Simulation summary

Crystal & Symmetry & System & Theory & Remark & Result & measured \\
\hline
D022 VNi₃ & I4/mmm, tetragonal & - & BEEF-vdW, with its ensemble's spread & - & ΔHf -0.2 eV/atom & - \\
LiOH & P4/nmm & - & PBE & - & volume 10 Å^3/atom & volume = 9.08 Å³/atom (diffraction) \\
3C-silicon carbide & F4̄3m, cubic & - & PBE0 & without LO-TO splitting & highest optical phonon frequency at Γ 811 cm-1 & highest zone-centre phonon = 797.5 cm⁻¹ (3C (zinc blende), 292 K, FTIR reflectance) \\
D023 ZrAl3 & I4/mmm & - & SCAN & - & lattice parameter along the a axis 3.994 Å; c-axis lattice parameter 17.237 Å & a = 4.01, c = 17.3 Å (D0_23) \\
tetrapotassium hexaniobate & Pna2₁, orthorhombic & - & HSE06+D3 & - & ΔHf -2.6 eV/atom & - \\
A15 V3Si & Pm-3n & - & r²SCAN & - & spin magnetic moment of V 0.18 Bohr magnetons & - \\
monoclinic Cu₆Sn₅ & - & - & revPBE & - & volume 19 Å^3/atom & volume = 17.78 Å³/atom (diffraction) \\
SnGeS₃ & P2₁/c, monoclinic & - & r2SCAN+D4 & - & ΔHf -0.5 eV/atom & - \\
NiCr2O4 & Fd-3m & - & PBEsol & - & polycrystalline shear modulus G 37.3 GPa; Young's modulus of a randomly oriented polycrystal 105 GPa; isotropic Poisson's ratio 0.412; C11 230 GPa; C12 183 GPa; C13 183 GPa & C11 = 252 GPa (spinel), C12 = 140 GPa (spinel) \\
GdCOB & Cm, monoclinic & - & r2SCAN+rVV10 & - & volume 12 Å^3/atom & volume = 12.49 Å³/atom (diffraction) \\
R-phase bismuth ferrite & - & - & r2SCAN+D3 & - & ΔHf -1.5 eV/atom & - \\
Cr₅Si₃ & I4/mcm, tetragonal & - & LAK & - & volume 13 Å^3/atom & volume = 12.18 Å³/atom (diffraction) \\
B1 sodium bromide & - & - & HSE06 & - & lattice parameter along the a axis 6.010 Å & a = 5.97 Å (298 K) \\
molybdenum diiodide & Cmce, orthorhombic & - & r2SCAN+U+rVV10 & - & spin magnetic moment of Mo 0.00 Bohr magnetons & - \\
Bi₇O₅F₁₁ & C2, monoclinic & - & B3LYP & it relaxed far from the starting structure & calculated minimum vertical gap between the valence and conduction bands 5.62 eV & band gap = 4.05 eV (UV-vis diffuse reflectance) \\
B19 TiPt & - & - & r²SCAN & - & lattice parameter along the a axis 4.596 Å; lattice parameter b 2.785 Å; c-axis lattice parameter 4.863 Å & a = 4.59 Å (powder, X-ray diffraction, on the paper's own axes) \\
chalcopyrite ZnSnAs2 & I-42d & - & optB86b-vdW & - & lattice parameter along the a axis 5.883 Å; c-axis lattice parameter 11.824 Å & a = 5.851, c = 11.704 Å (chalcopyrite, 298 K) \\
Ni2B & I4/mcm & - & r²SCAN & - & volume 9 Å^3/atom & volume = 8.82 Å³/atom (diffraction) \\
RbAuCl4 & C2/c & on the r2SCAN+rVV10 structure & mTASK & - & calculated band gap 2.6 eV & optical gap = 2.37 eV (layered ABX4 type, monoclinic, powder absorption spectroscopy) \\
BGSe & Pc, monoclinic & on the r2SCAN+rVV10 structure & LC-ωPBE & - & calculated minimum vertical gap between the valence and conduction bands 7.18 eV & band gap = 2.73 eV \\
NbF5 & C2/m & - & HSEsol & it relaxed far from the starting structure & calculated minimum vertical gap between the valence and conduction bands 7.24 eV & - \\
MgTe₂O₅ & Pbcn, orthorhombic & - & HSE06+D3 & - & low-frequency dielectric constant 14 & static permittivity = 10.5 (ceramic, at 5.3 GHz) \\
C14 ScMn2 & P63/mmc & - & PBE0 & - & spin magnetic moment of Mn 4.17 Bohr magnetons & - \\
K₂AgVS₄ & Fddd, orthorhombic & - & PBEsol & - & volume 25 Å^3/atom & volume = 26.18 Å³/atom (diffraction) \\
cotunnite-type barium bromide & - & - & rev-vdW-DF2 & - & calculated band gap 4.1 eV & - \\
BaV₂O₅(SeO₃) & Pnma, orthorhombic & - & r²SCAN & - & lattice parameter along the a axis 14.051 Å; lattice parameter b 5.366 Å; c-axis lattice parameter 9.020 Å & a = 13.929, b = 5.379, c = 8.985 Å (296 K, diffraction, on the paper's own axes) \\
bertrandite (Be₄Si₂O₇(OH)₂) & - & - & HSEsol & - & K0 73 GPa & bulk modulus = 70 GPa (bertrandite, single crystal, isothermal, static compression) \\
Cd₄As₂I₃ & Pa3̄, cubic & - & HSE06, corrected for spin-orbit coupling & - & calculated band gap 2.0 eV & - \\
rocksalt cesium fluoride & - & - & revPBE & - & C33 26.2 GPa; C44 8.1 GPa; C66 8.1 GPa & C44 = 7.75 GPa (300 K) \\
ordered Mg₀.₇₅Cd₀.₂₅ & P6₃/mmc, hexagonal & - & RPBE & - & longitudinal acoustic velocity (vL) 4.28 km/s; transverse elastic wave velocity 2.35 km/s; Debye temperature θD 274 K & Debye temperature = 290 K \\
copper aluminate spinel & - & - & vdW-DF-cx & - & ΔHf -2.4 eV/atom & formation enthalpy = -1823 kJ/mol, or -2.6984 eV/atom (298 K) \\
rocksalt ytterbium telluride & - & - & PBE & without LO-TO splitting & highest optical phonon frequency at Γ 111 cm-1 & zone-centre TO phonon = 98 cm⁻¹ (IR) \\